Simulation summary

Y3Ga8 [C2/m, monoclinic], ISPIN = 1; r2SCAN; mean atomic volume: 19.9 Å³/atom
Mo3N4 [Pbcn, orthorhombic]; r2SCAN; mean atomic volume: 10.9 Å³/atom
ordered Mg0.5Hg0.25Cd0.25Te [R3m, rhombohedral]; r2SCAN+rVV10; mean atomic volume: 34.0 Å³/atom
NiMnO3 [P-1, triclinic]; r2SCAN; mean atomic volume: 9.6 Å³/atom
Ca3Co5Al2Si5 [Pmm2, orthorhombic]; r2SCAN; mean atomic volume: 15.4 Å³/atom
CaMgV2O4 [R-3m]; r2SCAN+U; mean atomic volume: 10.6 Å³/atom
HfRuTaO7 [P21/c, monoclinic]; r2SCAN+rVV10; mean atomic volume: 11.6 Å³/atom
monoclinic SrC2; r2SCANh; mean atomic volume: 19.2 Å³/atom [measured: volume = 19.25 Å³/atom (diffraction)]
AlSeF7 [P1]; r2SCAN; mean atomic volume: 14.9 Å³/atom
Sc2BeSi3 [Fmmm]; r2SCAN; mean atomic volume: 15.7 Å³/atom
Ba3HfSe5 [P-1]; r2SCAN; mean atomic volume: 33.0 Å³/atom
Cr2RuSb6 [I4/mcm, tetragonal]; r2SCAN+rVV10; mean atomic volume: 21.3 Å³/atom
HfV2O5 [R-3m, rhombohedral]; r2SCAN+U; mean atomic volume: 11.4 Å³/atom
LiCrTc2O6 [R3]; r2SCAN+U; mean atomic volume: 10.2 Å³/atom
GaSi2 [Imm2, orthorhombic]; r2SCAN; mean atomic volume: 20.1 Å³/atom
CuInSn2SiN4 [Pc, monoclinic]; r2SCAN+rVV10; mean atomic volume: 15.1 Å³/atom